First-principles data

compound & space group & system & theory & remark & result & experiment \\
\hline
trigonal Sn3S5Se & P3m1, No. 156 & at the lattice parameters of V3S5Se & r2SCAN+rVV10 & - & electronic DOS in a window of about ±0.2 eV centered on the Fermi energy 0.279 states/eV per atom & - \\
triclinic Sr2IrBiO6 & P-1, No. 2 & - & DFT (PBEsol) & not the ground state & polycrystalline longitudinal sound velocity 4.562 km/s; polycrystalline transverse sound velocity 1.852 km/s; elastic Debye temperature θ_D 258.5 K & - \\
cubic YCu2Sn & Fm-3m, No. 225 & - & vdW-DF2 & - & volume per atom 19.9 Å³ per atom & - \\
cubic Rb2LiAlCl6 & Fm-3m, No. 225 & - & evGW0@r2SCAN & - & theoretical direct band gap 7.350 eV & - \\
orthorhombic CdZnS2 & Pmn2_1, No. 31 & at the lattice parameters of HgZnS2 & r2SCAN meta-GGA & - & wavenumber of the lowest-lying optical phonon at the Brillouin zone centre (negative if imaginary) 49.43 cm^-1 & - \\
tetragonal AgCu2VSe4 & P-42m, No. 111 & - & r2SCAN meta-GGA & - & wavenumber of the lowest-lying optical phonon at the Brillouin zone centre (negative if imaginary) 53.47 cm^-1; lattice thermal conductivity at 300 K, averaged over x, y and z 3.558 W m⁻¹ K⁻¹; lattice thermal conductivity perpendicular to the c axis at 300 K 4.021 W m⁻¹ K⁻¹; κ_L along the c axis at 300 K 2.630 W m⁻¹ K⁻¹; lattice thermal conductivity (κ_xx + κ_yy + κ_zz)/3 at 300 K with one isotope per element 3.584 W m⁻¹ K⁻¹ & - \\
rhombohedral PdAg2Sn4 & R-3m, No. 166 & at the lattice parameters of PdCu2Sn4 & r2SCAN+rVV10 & - & theoretical energy gap 0.00 eV & - \\
monoclinic Sr2Ca2Cd2P2BiSb & Cm, No. 8 & - & r2SCAN meta-GGA & - & hole effective mass (harmonic mean over directions) 0.321 m_e & - \\
hexagonal HfZrCTe & P-6m2, No. 187 & - & DFT (PBEsol) & - & E_form -0.98 eV per atom & - \\
monoclinic AgZn2AlSeS3 & Cm, No. 8 & - & PET-MAD-S 1.6 (machine-learned potential) & - & polycrystalline transverse sound velocity 2.377 km/s; elastic Debye temperature θ_D 287.1 K & - \\
monoclinic SiC & C2/m, No. 12 & -1.2% strain applied along the [100] axis & DFT (PBEsol) & - & volume per atom 10.6 Å³ per atom & unstrained SiC (51-layer polytype, R3m): volume 10.34 Å³/atom (diffraction) \\
tetragonal V3Cu2 & I4/mmm, No. 139 & at 9 GPa & HISS & - & electronic DOS in a window of about ±0.2 eV centered on the Fermi energy 0.464 states/eV per atom & - \\